crystal & space group & case & method & volume [Å³/atom] & experiment \\
\hline
VZn2Al & P4/mmm & - & PBEsol & 13.5 & - \\
InGaAsSb & Pmm2, #25 & at 2 GPa & PET-OMAD-S (machine-learned potential) & 22.1 & - \\
Rb4Si2GeCS2 & Cm & +2.4% uniaxial strain along [100] & PET-OMAD-S (machine-learned potential) & 27.5 & - \\
Pt4GeSi3 & Pm & - & PBE & 15.8 & - \\
NaReO$_{4}$ & I4$_{1}$/a, #88 & +2.4% biaxial strain in the (001) plane & PBEsol & 14.3 & - \\
BaSrZr$_{2}$O$_{6}$ & Pmm2, #25 & -1% uniaxial strain along [010] & MACE-MPA-0 (machine-learned potential) & 15.1 & - \\
ordered Si$_{0.5}$Ge$_{0.5}$ & P2/c, #13 & +3% biaxial strain in the (001) plane & PBE & 18.1 & - \\
Pb$_{2}$TiSnO$_{6}$ & Pmm2, #25 & +1% biaxial strain in the (100) plane & PBEsol & 13.3 & - \\
Al$_{4}$B$_{4}$Sb$_{5}$As$_{3}$ & P3m1, #156 & - & WC & 21.5 & - \\
Bi$_{7}$AsSe$_{4}$ & P3m1, #156 & - & PBE+D3(BJ) & 29.1 & - \\
ordered Ta$_{0.5}$Nb$_{0.5}$C & P-6m2, #187 & - & PBE & 13.2 & - \\
Y$_{5}$Pt$_{2}$Bi & I4/mcm, #140 & - & PBE & 26.4 & - \\
γ-CuTi-type TiAg & - & - & PET-OMAD-S (machine-learned potential) & 16.4 & TiAg (P4/mmm): volume = 17.17 Å³/atom (diffraction) \\
rock-salt GeS & Fm-3m & - & r²SCAN+SOC & 19.6 & GeS (Pnma): volume = 20.54 Å³/atom (diffraction) \\
HfCoNiSi$_{2}$ & I-4m2, #119 & +1.2% biaxial strain in the (001) plane & PET-OMat-S (machine-learned potential) & 13.6 & - \\
hexagonal CdTe & - & - & LDA & 33.2 & CdTe (F-43m): volume = 34.01 Å³/atom (diffraction) \\